{"compound": "V2W3", "space_group": "C2/m, No. 12", "system": "(110) surface plane, 12.3-Å-thick slab", "method": "optB88-vdW", "electron work function [eV]": 4.2}
{"compound": "Zn3SSe2", "space_group": "P3m1, No. 156", "system": "neutral antisite Se on the S sublattice, 24-atom supercell", "method": "DFT (PBE)", "average outward displacement of the defect's nearest neighbors [Å]": 0.080, "maximum host-atom displacement [Å]": 0.101}
{"compound": "GaAlO3", "system": "(100) film, about 12 Å thick (on the ordered crystal's own axes)", "method": "DFT (PBE)", "EA [eV]": 3.6}
{"compound": "Al2InGa2P5", "space_group": "Imm2, No. 44", "method": "DFT (PBE)", "mass per unit volume [g cm⁻³]": 3.510, "average nearest-neighbor distance [Å]": 2.406, "lattice parameter a [Å]": 3.952, "unit cell dimension b [Å]": 3.955, "length of lattice vector c [Å]": 28.03, "mean separation ⟨d⟩ between indium and its 4 closest neighbors [Å]": 2.540}
{"compound": "YN", "system": "thin film exposing the (001) face, with a thickness of about 15 Å", "method": "PBE0@PBE", "ionization potential [eV]": 4.3}
{"compound": "WMoSi4", "system": "(100) film, about 8 Å thick ({001} on the underlying tetragonal axes), with As for the outermost Si", "method": "RPBE", "calculated band gap [eV]": 0.0}
{"compound": "LiGaCl4", "space_group": "C2/m", "method": "PBE+D3(BJ)", "mean interlayer d-spacing [Å]": 5.812}
{"compound": "MgO", "system": "(001) surface plane, 8.4-Å-thick slab", "expt.": "MgO (Fm-3m): ionisation energy 9.1 eV (UPS)", "method": "HSE06@PBE", "ionization potential [eV]": 6.5}
{"compound": "Au", "system": "(111) film, about 7 Å thick, with Pt for the outermost Au", "method": "DFT (PBEsol)", "DOS within ~0.2 eV of EF [states/eV per atom]": 1.533}
{"compound": "Ag8Br2SI5", "space_group": "P3m1, No. 156", "system": "distant pair", "method": "DFT (PBEsol)", "lattice parameter a [Å]": 8.799, "length of lattice vector c [Å]": 14.57, "d_min(S–S) [Å]": 6.227}
{"compound": "Ca3MgSe4", "space_group": "Pm-3m, No. 221", "method": "DFT (r2SCAN)", "directionally averaged hole effective mass (harmonic mean) [mₑ]": 0.394, "Voigt–Reuss–Hill shear modulus [GPa]": 37.22, "aggregate Young's modulus Y (VRH) [GPa]": 90.94, "mixing energy relative to MgSe and CaSe in the Fm-3m structure [meV/atom]": 47.82, "Poisson's ratio (Voigt–Reuss–Hill average)": 0.222, "polycrystalline P-wave velocity [km/s]": 5.214}
{"compound": "NbSiC2", "space_group": "P3m1", "system": "Zr substituting for Nb (site 3 of 3), 1 in 9", "method": "DFT (PBEsol)", "DOS within ~0.4 eV of EF [states/eV per atom]": 0.351}
{"compound": "In2S2Se", "space_group": "C2", "system": "(100) surface, 19.8 Å film", "method": "DFT (PBE)", "ionization potential [eV]": 5.9}
{"compound": "Co2NiRuSi8", "space_group": "Pmm2, No. 25", "method": "MACE-MPA-0 (machine-learned potential)", "Voigt–Reuss–Hill shear modulus [GPa]": 39.75, "aggregate Young's modulus Y (VRH) [GPa]": 110.9, "highest Gamma-point phonon wavenumber of the calculated cell [cm⁻¹]": 376.2}
{"compound": "HfTiO4", "space_group": "I-4m2, No. 119", "system": "Ti-site Bi, 1 in every 5 substituted", "method": "DFT (PBE)", "remark": "doubtful", "ΔE_sub [eV]": 7.0}
{"compound": "4H-SnS2", "space_group": "P6_3mc, No. 186", "expt.": "band gap 2.22 eV (4-layer polytype, optical absorption)", "method": "PBE+D3(BJ)", "calculated maximum gap around the Fermi energy [eV]": 1.081, "calculated highest occupied to lowest unoccupied eigenvalue gap [eV]": 1.081}